Experiment gives NaCaB5O6(OH)6·5H2O (P-1) a volume of 8.61 Å³/atom (diffraction). At the r2SCAN meta-GGA level, ulexite (NaCaB<sub>5</sub>O<sub>6</sub>(OH)<sub>6</sub>·5H<sub>2</sub>O) shows an average volume per atom of 8.4 A^3/atom.

Measurements on Dy2O3 (Ia-3) find a volume of 15.01 Å³/atom (diffraction). According to RPBE, cubic dysprosium sesquioxide has an average volume per atom of 15.6 A^3/atom.

Experimentally, TaMn2 (P63/mmc) has a volume of 13.26 Å³/atom (diffraction). According to r2SCAN meta-GGA, TaMn2 in P63/mmc has an average volume per atom of 14.2 A^3/atom.

As measured, Zr2Co (I4/mcm) has a volume of 18.62 Å³/atom (diffraction). At the DFT-LDA level, Zr2Co in I4/mcm shows an average volume per atom of 17.1 A^3/atom.

Measurements on Cd6Yb (I23) find a volume of 22.76 Å³/atom (diffraction). At the r2SCAN+rVV10 level, Cd<sub>6</sub>Yb in I23 shows an average volume per atom of 22.1 A^3/atom.

When K3Cu3Th2S7 (Pbcn) is measured, the volume is 23.32 Å³/atom (273 K, diffraction). According to LAK, K3Cu3Th2S7 in Cmcm has an average volume per atom of 24.2 A^3/atom.

When H4Mg10O18Si3 (Pnn2) is measured, the volume is 8.94 Å³/atom (diffraction). At the optB86b-vdW level, H<sub>4</sub>Mg<sub>10</sub>O<sub>18</sub>Si<sub>3</sub> in Pnn2 shows an average volume per atom of 9.0 A^3/atom.

In the lab, Sr2YTaO6 (P21/c) shows a volume of 14.04 Å³/atom (293 K, diffraction). At the DFT (PBE) level, double perovskite strontium yttrium tantalate shows an average volume per atom of 14.4 A^3/atom.

When RuTi (Pm-3m) is measured, the volume is 14.42 Å³/atom (diffraction). According to r2SCAN0, B2 RuTi in Pm-3m has an average volume per atom of 14.2 A^3/atom.

Experimentally, Cr3C2 (Pnma) has a volume of 8.98 Å³/atom (diffraction). At the r2SCAN meta-GGA level, Cr3C2 in Pnma shows an average volume per atom of 8.9 A^3/atom.

Experiment gives YGa (Cmcm) a volume of 23.79 Å³/atom (diffraction). According to HSE06+D3, YGa in Cmcm has an average volume per atom of 22.9 A^3/atom.

When Cs2CrO4 (Pnma) is measured, the volume is 20.71 Å³/atom (diffraction). At the PBE0 level, Cs2CrO4 in Pnma shows an average volume per atom of 21.9 A^3/atom.